First-principles data

C$_6$H$_8$N$_{10}$O$_{10}$ (space group P$\bar{1}$), at a pressure of 6 GPa | HSE06+BSE | binding energy of the lowest direct exciton 2.007 eV
ZrRhAl5 (space group P4/mmm), -1.6% biaxial strain in the (100) plane | LDA | density of states within about 0.2 eV of the Fermi level 0.321 states/eV per atom | energy relative to the unstrained cell 8.050 meV/atom | mean in-plane stress, positive in tension -4.947 GPa
AlSnBa$_2$ (space group R3m) | WC (remark: doubtful) | density of states within about 0.2 eV of the Fermi level 0.786 states/eV per atom | mean Fermi velocity 3.232 10⁵ m/s
BaCu2O3 (space group Cmmm), -1% biaxial strain in the (001) plane | vdW-DF-C09 | density of states within about 0.2 eV of the Fermi level 0.293 states/eV per atom
GaN (space group P6$_3$/mmc) | r2SCAN+rVV10 | density 4.576 g/cm³ | mean distance to the nearest neighbour 1.839 Å | lattice constant a 3.186 Å | lattice constant c 6.914 Å | mean distance from the Ga site to its 3 nearest neighbours 1.839 Å [expt.: GaN (P63mc): density = 6.1 g/cm³ (298 K)]
C18H18Cl2N2O2 (space group P-1), -1% biaxial strain in the (010) plane | HSE06+D3(BJ) | computed band gap 3.8 eV
C6Cl4O2 (space group P21/c), at 3 GPa | r2SCAN+D3(BJ) (remark: without LO-TO splitting) | highest zone-center phonon 1717 cm-1 [expt.: C6Cl4O2 (P21/c) at ambient pressure: highest zone-centre phonon = 1690 cm⁻¹ (powder, FTIR absorption)]
PbO$_2$ (space group Fm$\bar{3}$m), at a pressure of 3 GPa | PBEsol | density of states within about 0.2 eV of the Fermi level 0.265 states/eV per atom | mean Fermi velocity 2.196 10⁵ m/s
C14H10P4 (space group P-1) | r2SCAN+D3(BJ) | formation energy 0.1 eV/atom
Nb$_2$ScKO$_6$ (space group I$\bar{4}$2m) | PBEsol | volume 12 Å³/atom
Sr2Au3Ag4 (space group Fmmm), -1.5% uniaxial strain along [001] | r2SCAN | lattice constant a 5.572 Å | lattice constant b 9.785 Å | lattice constant c 14.26 Å | density 10.23 g/cm³ | mean distance to the nearest neighbour 2.870 Å | shortest distance from Sr to its first shell of neighbours 3.236 Å
Ba2TaGeO6 (space group P4/mmm), on the lattice of Ba2TaSnO6 | r2SCAN | density of states within about 0.2 eV of the Fermi level 0.080 states/eV per atom | shear modulus (Hill average) 75.88 GPa | Young's modulus (Hill average) 181.5 GPa | elastic constant C11 224.7 GPa | elastic constant C12 68.64 GPa | elastic constant C13 55.13 GPa
Co8Ni (space group I4/mmm) | EAM (force field) | elastic constant C44 102.1 GPa | Poisson's ratio (Hill average) 0.340 | longitudinal speed of sound in a polycrystal 5.459 km/s | transverse speed of sound in a polycrystal 2.686 km/s | elastic Debye temperature 402.1 K
CaSrN$_4$ (space group C2), at a pressure of 8 GPa | M11-L | density of states within about 0.2 eV of the Fermi level 0.423 states/eV per atom
CoSb2O6 (space group P-31m) | LDA | formation energy -1.5 eV/atom
FeB$_2$ (space group R$\bar{3}$m) | SCAN | computed band gap 0.0 eV